Computed values

- TiSHBr (R3m): HSE06+D3 threshold energy for strong absorption (10 per micrometer) 2.268 eV, 589 nm reflectivity 30.13 %, n(589 nm) 3.433, extinction coefficient k at 589 nm 0.066, n(193 nm) 1.379, extinction coefficient k at 193 nm 1.637
- vanadium monotelluride (Cmcm), (001)-plane biaxial strain: +2%: GGA-PBEsol a-axis length 4.274 Å, cell parameter along the b axis 7.331 Å, c-axis lattice parameter 5.309 Å, density 7.128 g cm⁻³, nearest-neighbor distance averaged over all atoms 2.721 Å, minimum first-shell distance around V 2.654 Å
- SrAg2S2 (I4/mmm): PET-OMAD-S (machine-learned potential) Voigt–Reuss–Hill shear modulus 21.75 GPa, isotropic Young's modulus in the Voigt–Reuss–Hill (VRH) scheme 59.05 GPa, C11 111.0 GPa, C12 54.43 GPa, C13 45.29 GPa, C33 110.7 GPa
- SrLaScO4 (I4mm): HSE06 hybrid DFT CBM effective mass 0.61 m_0
- NbY6Se12 (R-3): HSE06 hybrid DFT electronic density of states near the Fermi level (within about 0.4 eV) 0.416 states/eV per atom
- B2 cobalt monosilicide, -4.5% biaxial strain parallel to (001), zero out-of-plane strain: r²SCAN+SOC net magnetic moment μ 0.34 Bohr magnetons per atom
- CuPtBa2Sb2 (P-6m2), (0001)-plane biaxial strain: -1.5%: r2SCAN meta-GGA a-axis length 4.501 Å, c-axis lattice parameter 9.935 Å, density 7.400 g cm⁻³, nearest-neighbor distance averaged over all atoms 2.924 Å, minimum first-shell distance around Cu 2.599 Å, longest Cu–neighbour distance in the first coordination sphere 2.599 Å
- Sn7S2Se2Te3 (C2/m), under uniaxial strain of +3% in the [100] direction, other dimensions fixed: HSE06 hybrid DFT calculated VBM–CBM gap 0.00 eV
- InSiTe3 (P-31m), +1.5% shear strain between [11-20] and [1-100]: SevenNet-0+D3(BJ) (machine-learned potential) strain energy Es 0.240 meV per atom, shear stress τ 0.171 GPa
- Ti2YLiO6 (R3), under uniaxial strain of +1% in the [11-20] direction, other dimensions fixed: PBEsol0 calculated VBM–CBM gap 5.53 eV
- SnGePb4 (Cm), at 2 GPa: HSE06 hybrid DFT electronic density of states near the Fermi level (within about 0.2 eV) 0.148 states/eV per atom
- HgKBr3 (Pm-3m): PET-OMAD-S (machine-learned potential) V/N 33.2 A^3/atom
- C28H32CdO9 (C2): r²SCAN+D3(BJ) a-axis length 29.68 Å, cell parameter along the b axis 5.629 Å, c-axis lattice parameter 7.625 Å, density 1.635 g cm⁻³, nearest-neighbor distance averaged over all atoms 1.146 Å, conventional unit cell angle β 94.83 deg; vs lab value: a = 28.998, b = 5.76, c = 8.162 Å (295 K, X-ray diffraction, on the paper's own axes)
- C18H8N4O2 (C2/m), under uniaxial strain of +2% in the [100] direction, other dimensions fixed: DD-PBE0 calculated minimum vertical band gap 3.811 eV
- Cu3Au4Ru (Pmmm): r2SCAN meta-GGA density 15.04 g cm⁻³, nearest-neighbor distance averaged over all atoms 2.670 Å, a-axis length 2.752 Å, cell parameter along the b axis 4.671 Å, c-axis lattice parameter 9.270 Å, average Ru-site bond length (12 nearest neighbors) 2.830 Å
- FePtPdTe6 (P312): HSE06 hybrid DFT electronic density of states near the Fermi level (within about 0.2 eV) 0.362 states/eV per atom, largest local spin magnetic moment μ_spin 0.013 μB
- wurtzite magnesium telluride (P63mc): GGA-PBEsol incompressibility 36 GPa
- SnTl2H5F (I4mm): HSE06 hybrid DFT calculated VBM–CBM gap 2.44 eV
- CeN (Fm-3m), +1% biaxial strain in the (111) plane: MACE-MPA-0 (machine-learned potential) strain energy Es 2.719 meV per atom, average in-plane normal stress (+ tensile, − compressive) 2.702 GPa
- Ti3Pd5 (P4/mmm), at 20 GPa: vdW-DF3-opt1 electronic density of states near the Fermi level (within about 0.2 eV) 0.621 states/eV per atom
- Co4V3ZrGe4 (Pm): HSE06 hybrid DFT ΔEf -0.23 eV per atom
- Sn2Cu2Ca (I4/mmm): GGA-PBEsol density 6.430 g cm⁻³, nearest-neighbor distance averaged over all atoms 2.726 Å, a-axis length 4.365 Å, c-axis lattice parameter 10.97 Å, average Cu-site bond length (4 nearest neighbors) 2.560 Å
- PdLi2Br6 (R-3): PET-OMat-S+D3(BJ) (machine-learned potential) V/N 24.2 A^3/atom
- RuHfTa6 (Pmmm): v2-sregTM electronic density of states near the Fermi level (within about 0.4 eV) 1.024 states/eV per atom